Calculated properties

compound  symmetry  system  functional  remark  result  measured
TiS  P6̄m2, no. 187  -  DFT-PBE  doubtful  density of states N(E) averaged over approximately E_F ± 0.2 eV 0.182 states/eV per atom  -
rutile CrO2  P42/mnm  (100) surface, 4.4 Å film  DFT-PBEsol  -  density of states N(E) averaged over approximately E_F ± 0.2 eV 0.345 states/eV per atom; spin polarisation in the vicinity of the Fermi level 100 %; highest spin magnetic moment among all atomic sites 1.967 μ_B  -
PtNi2  Immm  (001) surface, 3.9 Å film  DFT-r2SCAN  -  density of states N(E) averaged over approximately E_F ± 0.2 eV 1.028 states/eV per atom; spin polarisation in the vicinity of the Fermi level -66.91 %; highest spin magnetic moment among all atomic sites 0.955 μ_B  -
SnFe₃  P6₃/mmc, no. 194  -  DFT (LDA)  -  density of states N(E) averaged over approximately E_F ± 0.2 eV 0.788 states/eV per atom; spin polarisation in the vicinity of the Fermi level -31.62 %; highest spin magnetic moment among all atomic sites 2.073 μ_B  ordered moment 2.27 μB (single crystal, for Fe, 2 K, SQUID saturation magnetisation per Fe)
BiMg(112̄0) slab  P6̄m2, no. 187  thickness t = 7.3 Å  DFT (LDA)  -  density of states N(E) averaged over approximately E_F ± 0.2 eV 0.371 states/eV per atom  -
PdAs₂  I4/mmm, no. 139  two-dimensional structure, number of layers: 5  DFT (LDA)  doubtful  density of states N(E) averaged over approximately E_F ± 0.2 eV 0.417 states/eV per atom  -
tetragonal LaC₂(110) slab  I4/mmm, no. 139  thickness t = 11.2 Å  DFT (LDA)  -  density of states N(E) averaged over approximately E_F ± 0.2 eV 0.316 states/eV per atom  -
WP  I41md  -  WC  -  density of states N(E) averaged over approximately E_F ± 0.2 eV 0.528 states/eV per atom; average Fermi velocity 4.801 10⁵ m/s  -
WMo  Cmme  (010) surface, 8.9 Å film  DFT-r2SCAN  -  density of states N(E) averaged over approximately E_F ± 0.2 eV 0.743 states/eV per atom  -
Si₂CGe(112̄0) slab  P3m1, no. 156  thickness t = 5.1 Å  DFT-r2SCAN  -  density of states N(E) averaged over approximately E_F ± 0.2 eV 0.358 states/eV per atom  -
CuInO2  R3m  (11-20) surface, 5.1 Å film  DFT-PBEsol  -  density of states N(E) averaged over approximately E_F ± 0.2 eV 0.472 states/eV per atom  -
Nb₃CN₂(001) slab  Immm, no. 71  thickness t = 9.5 Å  DFT (LDA)  -  density of states N(E) averaged over approximately E_F ± 0.2 eV 0.476 states/eV per atom  -